Computed values

## ZrSnS2Se2, sheet
PBEsol results
calculated band gap E<sub>g</sub>: 0.00 eV

## AlInPAs (R3m), under biaxial strain of -0.8% in the (11-20) plane
GFN1-xTB (tight binding) results
total energy per atom referenced to zero strain: -0.534 meV atom⁻¹
⟨σ<sub>∥</sub>⟩ (tension positive): 0.281 GPa

## Fe<sub>2</sub>Pb (P6<sub>3</sub>/mmc)
PBE results
net magnetic moment μ: 1.54 μB/atom

## tiemannite (mercury(II) selenide), cell parameters taken from CdSe
RPBE results
Voigt–Reuss–Hill shear modulus: 12.78 GPa
Young's modulus (Voigt–Reuss–Hill average): 35.26 GPa
elastic stiffness constant C<sub>44</sub>: 21.12 GPa
observed: unstrained HgSe (F-43m): shear modulus 14.8 GPa (isotropic average of measured elastic constants), C44 22.01 GPa (300 K, 10 MHz ultrasonic pulse-echo)